DFT results

- KB3S5 (space group P1): BEEF-vdW formation energy from the elements -0.7 eV/atom
- SrTiO3 (space group R-3): PET-OMAD-S+D3(BJ) (machine-learned potential) average volume per atom 13 Å3/atom [observed: SrTiO3 (Pm-3m): volume = 11.91 Å³/atom (diffraction)]
- pyrite-type PtP2 (space group Pa-3): LDA calculated minimum vertical band gap 1.566 eV
- LaRuAsO (space group P4/nmm): MACE-MPA-0 (machine-learned potential) formation energy from the elements -2.0 eV/atom
- Ba2Eu2InGa3Al4 (space group I4mm): r2SCAN lowest Γ-point phonon frequency excluding acoustic modes (imaginary reported as negative) 58.10 1/cm
- PdIn2 (space group P4/mmm): PBEsol average volume per atom 21 Å3/atom
- MgSiO3 (magnesium metasilicate) (space group Cmcm), lattice parameters set to MgGeO3 values: r2SCAN mean nearest-neighbour (NN) spacing 1.893 Å, avg. NN distance at the Si site (6 neighbors) 1.853 Å
- Ir3Ru (space group Pm-3m): r2SCAN near-Fermi-level density of states (DOS, window half-width ≈ 0.2 eV) 0.895 states/eV per atom, ħω_p (directional average) 10.12 eV, (ρλ)_avg over directions 3.998 10⁻¹⁶ Ω m²
- wurtzite magnesium oxide: PET-MAD-S 1.6 (machine-learned potential) directionally averaged lattice thermal conductivity κ_L at 300 K 99.44 W/mK, κ_lat ⊥ c at 300 K 91.91 W/mK, lattice thermal conductivity κ_L along c at 300 K 114.5 W/mK, average lattice thermal conductivity of the isotopically pure crystal at 300 K 109.8 W/mK [observed: MgO (Fm-3m): thermal conductivity = 52 W/(m K) (300 K, handbook value), thermal conductivity = 34.3 W/(m K) (298 K), thermal conductivity = 60 W/(m K) (295 K)]
- ZnTe (space group P6422): PBEsol calculated bandgap energy 0.5 eV [observed: ZnTe (cubic, F-43m): band gap = 2.25 eV (300 K)]
- WVN (space group P2/m): rVV10 (remark: doubtful: it includes the strain energy of another functional's geometry) formation energy from the elements -0.5 eV/atom
- IrPtSi2 (space group Pmc2_1): PET-OMat-S (machine-learned potential) average volume per atom 15 Å3/atom
- Al4P3As (space group R3m), -1.5% (0001) biaxial strain: PBEsol (remark: without LO-TO splitting) maximum zone-center phonon frequency (no LO-TO splitting) 462 1/cm
- Cu4SnAs10 (space group R3m): PBEsol lowest Γ-point phonon frequency excluding acoustic modes (imaginary reported as negative) 38.39 1/cm
- Rb2LiScCl6 (space group Fm-3m): G0W0+BSE E_b^exc of the direct-exciton ground state 1.653 eV, first bright exciton energy E_X 6.051 eV, BSE refractive index at 589 nm 1.734
- SrIn2SnO6 (space group R3): SevenNet-l3i5 (machine-learned potential) elastic stiffness constant C44 46.14 GPa, Hill-averaged Poisson ratio 0.328, longitudinal sound velocity v_l (polycrystalline) 5.553 km/s, transverse wave speed c_T in a polycrystalline solid 2.807 km/s, Θ_D (elastic) 387.0 K
- YAu3B2 (space group P6/mmm): r2SCAN+SOC average volume per atom 15 Å3/atom
- Al4P3Sb (space group Pmm2): PBEsol Γ-point frequency of the computational cell's topmost phonon branch 428.2 1/cm
- β-Cu2HgI4 (space group I-42m), +3% uniaxial strain along [001], other dimensions held: MACE-MPA-0+D3(BJ) (machine-learned potential) (remark: without LO-TO splitting) maximum zone-center phonon frequency (no LO-TO splitting) 135 1/cm
- KBiF4 (space group P4/mmm): PBEsol calculated minimum vertical band gap 4.798 eV
- Al3As2Sb (space group P3m1), +1% (0001) biaxial strain: MS2 total energy per atom referenced to zero strain 2.246 meV atom⁻¹, average in-plane normal stress (+ tensile, − compressive) 1.454 GPa
- YPd2Al3 (space group P6/mmm), -1.5% (10-10) biaxial strain: HSE06 calculated bandgap energy 0.0 eV
- NbRhCu4 (space group F-43m): r2SCAN+SOC formation energy from the elements -0.1 eV/atom
- 3R-silver gallium oxide, uniaxial [0001] strain of -1%: r2SCAN calculated minimum vertical band gap 2.420 eV [observed: unstrained AgGaO2 (Pna21): band gap = 2.19 eV (powder)]